Simulation summary

At the r2SCAN meta-GGA level, TlLa2NbMo2O12 in P-1 shows a volume of 15 Å³ per atom.

According to r2SCAN meta-GGA, V3MoN4 in P-6m2 has a resistivity at 300 K of a square wire 8 nm wide in r2SCAN of 14.2 μΩ cm.

At the GGA-PBEsol level, Li3NiIr5Zn in Cm shows a shear modulus of 81 GPa and a Young's modulus of 211 GPa.

According to r2SCAN meta-GGA, pyrite-type MgTe2 has a computed band gap of 1.4 eV.

According to r²SCAN+rVV10, ThNb2WO10 in Cmm2 has a volume of 14 Å³ per atom.

According to Boltzmann equation in PET-MAD, on a structure that the potential relaxed and DFT didn't, IrSnP in Pmn2_1 (temperature: 300) has a share of the lattice thermal conductivity that is tunnelling between modes at 300 K by the Boltzmann equation in a learned potential of 0.25 %, a share of the heat-carrying phonons' scattering that is by four-phonon collisions at 300 K by the Boltzmann equation in a learned potential of 4.8 %, a free path beyond which half of the heat is carried at 300 K by the Boltzmann equation in a learned potential of 82.4 nm, a lattice thermal conductivity along a at 300 K by the Boltzmann equation in a learned potential of 14.35 W/(m K), a lattice thermal conductivity along b at 300 K by the Boltzmann equation in a learned potential of 15.82 W/(m K) and a lattice thermal conductivity along c at 300 K by the Boltzmann equation in a learned potential of 18.34 W/(m K).

According to HSE06 with spin-orbit coupling where it matters, over all directions, LiBaP in P63/mmc has an electron effective mass of 0.43 electron masses.

According to TASK, Ca3HfSn2N6 in P-3m1 has a computed excess of the least direct gap over the band gap in TASK of 0.49 eV.

At the r2SCAN meta-GGA level, the (112) surface of PaAu2Sn in I4/mmm shows a work function of 4.2 eV.

At the r²SCAN+U level, Cu2Be5SiO8 in P2/m shows a formation energy of -2.5 eV per atom.

At the r²SCAN+rVV10 level, MoS3 in Ama2 shows a computed least direct gap of 0.94 eV.

At the r2SCAN meta-GGA level, YAlGe in P63/mmc shows a magnetic moment of 0.0 μB per atom.

According to r2SCAN meta-GGA, Zn6Ge5SiAs12 in I-4 has a shear modulus of 45 GPa and a Young's modulus of 110 GPa.

According to r²SCANh, La2MoO6 in I-42m has a formation energy of -3.1 eV per atom.

According to HSE06 hybrid DFT, VWReS6 in P6_3/m has a computed band gap of 1.3 eV.

At the r2SCAN meta-GGA level, alpha-quartz SiO2 in P3221 (remark: without LO-TO splitting) shows a highest zone-center phonon of 1163 cm⁻¹. As measured, it has a highest zone-centre phonon of 1157 cm⁻¹ (1.5 K, infrared reflectivity fit).